At the PBEsol+DMFT level, TaCo2 [Fd-3m, No. 227] shows a largest screened d-shell local moment in the paramagnetic phase of 0.232 Bohr magnetons, a maximum short-time (τ = 0) d-shell moment of 1.477 Bohr magnetons and an effective mass enhancement of 1.365.

According to MACE-MPA-0+D3(BJ) (machine-learned potential), BaLaNO [R3m] has an E_form of -2.08 eV/atom.

At the MACE-MPA-0 (machine-learned potential) level, Gd4BiSbO4 [Pmmn, No. 59] (2/2 SL) shows a bulk modulus K of 74 GPa.

At the r²SCAN0 level, PbFCl-type NdSeF (remark: doubtful) shows a calculated bandgap energy of 2.51 eV.

According to DFT (PBEsol), Fe2Co2PtNi [P6mm, No. 183] (1/1 SL) has an atomic volume of 11.6 Å3/atom.

At the DFT (PBEsol) level, LiPdAu [Imma, No. 74] (1/1 SL) shows an atomic volume of 17.5 Å3/atom.

At the SG4 level, Sn3SSeTe [Imm2] shows an atomic volume of 26.6 Å3/atom.

According to MACE-MPA-0 (machine-learned potential), GdLuTi4Ir4 [P4/mmm] (1 + 1 superlattice) has a bulk modulus K of 134 GPa.

According to DFT (r2SCAN), Ti4GeBCP [P3m1, No. 156] (1/1 SL) has a calculated bandgap energy of 0.00 eV.

According to DFT (r2SCAN), TlRbLi2TeSe [Pm] (2 + 2 superlattice) (remark: doubtful) has a direction-averaged hole mass mh (harmonic mean) of 0.573 m₀.

According to hybrid DFT (HSE06), cubic calcium zirconate has an atomic volume of 13.8 Å3/atom. Experiment gives it a volume of 12.99 Å³/atom (diffraction).

According to AM05, ZrRu2SiGe [P4/mmm] (1 + 1 superlattice) has a calculated bandgap energy of 0.00 eV.